First-principles data

Sr$_{6}$PdPt (space group R-3, rhombohedral) was studied in r²SCAN, from the optical spectrum, where its plasma energy of the free electrons equals 2.08 eV. Within DFT-r2SCAN, SrAg4Cd2 (space group I4/mmm) is found to have a density of 8.27 g/cm³, an energy above competing phases of -11 meV/atom and a states at Fermi level of 0.34 per eV per atom. orthorhombic lithium magnesium nitride was studied in DFT-HSE06, where its calculated band gap equals 3.49 eV. Measurements on LiMgN (alloy, Fm-3m) find a band gap of 3.2 eV (photoacoustic spectroscopy). H$_{5}$O$_{2}$F (space group P2$_{1}$, monoclinic) was studied in r²SCAN+rVV10, where its depth of the polar well equals 27.2 meV per atom and its barrier to reversing the polarisation equals 27.2 meV per atom. Within DFT-r2SCAN, NaAsF6 (space group C2) is found to have a calculated least direct gap of 6.66 eV. calcium nitride chloride (space group R-3m, rhombohedral) was studied in the Bethe-Salpeter equation (on r²SCAN's bands), where its binding energy of the lowest singlet exciton by the Bethe-Salpeter equation equals 0.608 eV, its height of the first bright exciton above the lowest singlet equals 53 meV, its total oscillator strength of the first bright exciton equals 1.37 per nm³ and its best-polarised oscillator strength of the first bright exciton equals 2.1 per nm³. Within DFT-PBEsol, YCd$_{3}$ (space group Fm-3m, cubic) is found to have a volume of 21.9 Å³ per atom. Measurements on it find a volume of 25.45 Å³/atom (diffraction). LiLuO2 (space group Pnma) was studied in DFT-r2SCAN, where its electronic permittivity equals 3.60, its lowest optical vibration equals 58 cm⁻¹, its highest vibration at Γ, with the longitudinal shift equals 715 cm⁻¹ and its frequency of Li in step with its own copies equals 444 cm⁻¹. DyPdBi (space group F-43m, cubic) was studied in DFT-r2SCAN, where its volume equals 24.7 Å³ per atom. KSnH$_{3}$ (space group Cm, monoclinic) was studied in r²SCAN+rVV10, where its density equals 2.67 g/cm³ and its cohesive energy equals 2.38 eV/atom. Within DFT-r2SCAN, In(SH)S (space group Pmn2$_{1}$, orthorhombic) is found to have a hydrostatic piezoelectric coefficient of 12.7 pC/N, a least principal strain coefficient in a field along the polar axis of -7.3 pC/N, a largest piezoelectric shear coefficient of 21.4 pC/N and a largest coupling of a shear thickness vibration of 6.5 %. vanadium(V) oxide (space group Pmc2$_{1}$, orthorhombic) was studied in r²SCAN, of the electrons alone, at long wavelengths, where its refractive index equals 2.254 and its birefringence equals 0.458. Experiment gives V2O5 (Pmmn) a refractive index of 2.42. CsNbWO$_{6}$ (space group P2$_{1}$2$_{1}$2$_{1}$, orthorhombic) was studied in DFT-r2SCAN (remark: without LO-TO splitting), where its highest zone-center phonon equals 968 cm⁻¹. Within DFT-PBE, Ta3Be2 (space group P4/mbm) is found to have a volume of 14.2 Å³ per atom. PtGeO4 (space group Fdd2) was studied in G₀W₀@r²SCAN, where its least direct gap by G0W0 from r2SCAN equals 2.73 eV and its excess of the least direct gap over the band gap by G0W0 from r2SCAN equals 0.05 eV. Nb$_{3}$Re (space group Fm-3m, cubic) was studied in DFT-r2SCAN, where its formation energy equals -0.23 eV per atom.